MgZnSe2 [P3m1, no. 156], Mg_i^0, 36-atom cell, from the pure elements / PBE / E_f: 2.33 eV
HfZrCN [P4/mmm, no. 123], H_i^0, 32-atom cell / PBE / density of states N(E) averaged over approximately EF ± 0.4 eV: 0.244 states/eV per atom
Cu2Al3(10-10) surface [P-3m1, no. 164], 10.8 Å film / PBE (remark: doubtful: the k-mesh, or the interpolation on it, may be too coarse) / density of states N(E) averaged over approximately EF ± 0.2 eV: 0.375 states/eV per atom
Hf2SSe3 [Pm, no. 6], 2D form, 2 layers / HSE06@PBE / CBM depth below vacuum: 4.73 eV
SnGe2Se3(010) surface [Cm, no. 8], 4.0 Å film / HSEsol / ionization potential (IP): 5.31 eV
Al2SeS [R3m, no. 160], 2D form, 2 layers / PBE+D3(BJ) (remark: doubtful) / CBM depth below vacuum: 4.03 eV
zinc-blende GaP [F-43m] / GFN1-xTB (tight binding) / average volume per atom: 22.6 Å³/atom; vs experimental value: volume 20.24 Å³/atom (diffraction)
WNbSe3Te [P3m1, no. 156], V_Nb^0, 24-atom cell / rev-vdW-DF2 / average outward displacement of the defect's nearest neighbors: 0.041 Å / greatest distance moved by any host atom: 0.085 Å
WMoO6 [Amm2] / LDA (remark: doubtful: the gap is so narrow that the bands may be crossed or inverted) / theoretical smallest direct gap: 0.863 eV
3C-carborundum(110) surface, 9.2 Å film, hydrogen-capped / PBE / CBM depth below vacuum: 3.10 eV
TiGe2O6 [C2, no. 5] / PBEsol / theoretical band-gap energy: 4.12 eV
Sc2YN3 [P-3m1, no. 164], Sc_Y^0, 24-atom cell, from the pure elements / PET-MAD-S 1.6 (machine-learned potential) / E_f: -0.49 eV